Simulation summary

- BaSc4Si3 in P4/mmm, neutral Sc-site vacancy (VSc), 32-atom supercell, referenced to the pure elements: DFT (PBE) formation energy 1.94 eV
- Ag2GaSn in P-6m2, (11-20) facet, 9.7 Å thick film: DFT (r2SCAN) (remark: doubtful: it includes the strain energy of another functional's geometry) surface energy 0.34 J/m²
- ordered InSe0.5S0.5 in Cm, 2D sheet, 1L: PBE+D3(BJ) calculated band gap 1.72 eV
- HfPtS2Se2 in Pm: r²SCAN+D3(BJ) calculated smallest direct gap 0.974 eV
- ordered Ge0.5Si0.5O2 in Pmn21, (100) facet, 8.4 Å thick film: DFT (PBEsol) mean distance to the nearest neighbour 1.762 Å, distance between the film's outermost nuclei 7.569 Å, shortest distance between two atoms 1.668 Å
- Fe3CoNi4B4 in Amm2: PET-OMat-S (machine-learned potential) transverse speed of sound in a polycrystal 3.727 km/s, elastic Debye temperature 600.6 K
- YSc2Al3N6 in Cm: DFT (PBE) hole mass (harmonic mean over directions) 0.690 m_e, highest zone-centre vibration of the computed cell 728.5 cm⁻¹
- ZrVP in Pnma, (001) surface, 3.9 Å film: DFT (LDA) work function 3.61 eV
- rock-salt RbCl in Fm-3m, (001) facet, 13.1 Å thick film: PBE+D3 electron affinity 1.19 eV [lab value: RbCl (Fm-3m): electron affinity = 0.5 eV (film, photoelectric yield with synchrotron radiation)]
- t-ZrO2, (100) facet, 5.4 Å thick film: PBE0@PBE calculated smallest direct gap 5.126 eV [lab value: ZrO2 (tetragonal, P42/nmc): smallest direct gap = 5.87 eV (film, nanostructure, 5 nm layers in Al2O3 nanolaminate, Al2O3 absorption subtracted, optical transmission and reflection)]
- GeTe, thin (11-20)-oriented layer, thickness of about 13 Å, with substitution of the outermost Ge by Cd: hybrid DFT (HSE06) calculated band gap 0.94 eV
- K3NbO8 in I-42m, substitutional N impurity at the O site (NO) (3-fold site), 1 out of 16: vdW-DF (remark: doubtful: it includes the strain energy of another functional's geometry) substitution energy 2.51 eV
- CoNi3Ge2Si2 in Pm: DFT (PBE) lattice constant a 5.251 Å, lattice constant b 3.366 Å, lattice constant c 5.835 Å, density 7.028 g/cm³, mean distance to the nearest neighbour 2.310 Å, β of the conventional cell 90.18 °
- LiAg3 in P63/mmc, neutral Ag self-interstitial (Ag_{i}), 24-atom simulation cell, +3% equibiaxial strain parallel to (0001): DFT (r2SCAN) (remark: doubtful) density of states within about 0.4 eV of the Fermi level 0.231 states/eV per atom
- sudburyite (PdSb) in P63/mmc, (10-10) facet, 3.5 Å thick film: DFT (LDA) calculated band gap 0.00 eV [lab value: bulk PdSb (B8_1, P63/mmc): band gap = 0 eV (a metal, no gap)]
- NaV3O8 in P21/m, substitutional Hf impurity at the vanadium site (Hf_{V}) (5-fold site), 16.7% Hf doping: HSEsol calculated widest gap near the Fermi level 1.685 eV, calculated gap between filled and empty levels 0.605 eV, net spin moment of the cell 1 μB, largest spin moment on one atom 0.707 μB
- HfTe2 in P-3m1, sheet, 1 layer: PBE+D3(BJ) mean distance to the nearest neighbour 2.882 Å, height between the outermost atoms 3.590 Å, lattice constant a 3.905 Å
- Sn4Ge3 in C2/m, (001) facet, 12.3 Å thick film: DFT (PBEsol) density of states within about 0.2 eV of the Fermi level 0.421 states/eV per atom
- MoFe2B4 in Immm, (001) facet, 18.7 Å thick film: DFT (PBEsol) work function 4.69 eV
- ordered In0.5Al0.5N in P3m1, (11-20) facet, 5.0 Å thick film: PBE+D4 electron affinity 4.36 eV
- CdI2-type FeI2, neutral Fe self-interstitial (Fe_{i}), 24-atom simulation cell, I-rich chemical potentials: rev-vdW-DF2 formation energy 2.22 eV
- Ge2Si in C2/m, substitutional Ga impurity at the Ge site (GaGe) (next to 3 Ge and 1 Si), +0.5% biaxial strain in the (001) plane (cubic {311}), 1 in 24 substituted: PET-MAD-S 1.6 (machine-learned potential) substitution energy -0.13 eV
- BaHCl, thin (100)-oriented layer, thickness of about 9 Å, with substitution of the outermost Ba by Pb: LAK calculated smallest direct gap 2.752 eV
- β-Nb2N in P-31m, (11-20) surface, 7.8 Å film: DFT (PBE) density of states within about 0.2 eV of the Fermi level 0.681 states/eV per atom